Calculated properties

Crystal  Symmetry  System  Method  Volume [Å³ per atom]  experimental value
Cs₂KRbPt₂C₄  Cm  -1% biaxial strain in the (010) plane  r²SCAN  27.0  -
K₂AlF₆  P3̄m1  -  WC  13.5  -
BiAsS3  Pmn21  -  rVV10  24.9  -
LiPd₂Sn  Fm3̄m  -  optB86b-vdW  15.6  volume = 15.36 Å³/atom (diffraction)
AlSb  F-43m  at 2 GPa  PET-OMAD-S (machine-learned potential)  28.1  AlSb (F-43m) at ambient pressure: volume = 28.86 Å³/atom (diffraction)
Sn₂GeSi  P4̄m2  -  GGA-PBEsol  27.8  -
TiMnRu2  P4/mmm  -  MACE-MPA-0 (machine-learned potential)  14.0  -
CdHgSe2  Pmn21  -  r²SCAN  29.2  -
BaMg₂O₃  Immm  at 4 GPa  r2SCAN+D3(BJ)  12.7  -
CsCdSb  P6₃/mmc  -  rSCAN  41.1  -
ZrAuIn  P63mc  -  vdW-DF3-opt2  20.7  -
Ca4SbCl5  Immm  -  BLYP  30.4  -
In₂Ga₂PSbAs₂  Pm  -  WC  26.6  -
Pt₅Au  P6̄2m  -  GGA-PBEsol  15.4  -
CdHOBr  P6₃mc  -  PET-OMAD-S (machine-learned potential)  16.0  -
CdHg3Te4  I-42m  -  LDA  33.8  -
Cu5Si  R32  -  HSE06  11.9  -
MgInAlSe₄  I4̄  +1.5% biaxial strain in the (110) plane  PET-MAD-S 1.6 (machine-learned potential)  28.0  -
Cd₂Sc₂O₅  R3m  -  r²SCAN  13.9  -
Y2NiZnSi2  Pmm2  at 5 GPa  HSE06  18.1  -
Rb₂Na₂TiSe₄  C222  -  LDA  30.8  -
PtLi₂Cu₄  I4/mmm  -  r2SCAN+SOC  13.5  -
NbMo₄Pt₂Rh  P4̄m2  -  SOGGA11  15.7  -
Ag₂O₃ (silver sesquioxide)  Fdd2  -  r2SCAN0  12.3  volume = 12.36 Å³/atom (diffraction)